Simulation summary

Crystal  Symmetry  System  Method  Computed bandgap energy [eV]  observed
zinc-blende cadmium telluride  -  start: r²SCAN  GW (G₀W₀@r2SCAN)  1.7  band gap 1.44 eV (β, 300 K)
lithium titanium chloride (Li₂TiCl₆)  C2/m, No. 12  -  HSE06  3.4  -
Ti₆C₃O₄  C2/m, No. 12  -  r2SCAN+rVV10  0.0  -
CaTiN2  P4/nmm  -  r2SCAN+rVV10  1.2  -
β-lead orthovanadate  -  -  HSE06  4.1  -
AlSeCl  Pnma, No. 62  -  DD-RSH-CAM with spin-orbit coupling  5.7  -
I-Cu2WS4  I-42m  -  HSE06+D3  2.3  band gap 2.1 eV (powder, diffuse reflectance)
NaAlO₂ (sodium aluminate)  I4̄2d, No. 122  -  r2SCAN  4.8  -
lithium tungsten oxide (Li₄WO₅)  I4, No. 79  -  r2SCAN  3.7  Li4WO5 (P-1): optical gap 4.12 eV (powder, absorption onset in UV-Vis diffuse reflectance)
Nb2VN5  Cmcm  -  HSE06  1.1  -
HfOS (hafnium oxysulfide)  R3̄m, No. 166  -  HSE06  3.4  -
intermetallic LaIr₃Al₂  P6/mmm, No. 191  -  r2SCAN  0.0  -
Zr₂CS (zirconium carbosulfide)  R3̄m, No. 166  -  r2SCAN  0.0  Zr2CS (211 MAX phase, hexagonal, P63/mmc): band gap 0 eV (metallic, no gap)
BiCaSbO₆  P312, No. 149  -  HSE06  3.2  -
intermetallic Y₂PdAl  Fm3̄m, No. 225  -  PBEsol  0.0  -
barium iridium phosphide (BaIr₂P₂)  P3₁21, No. 152  -  HSE06  0.0  -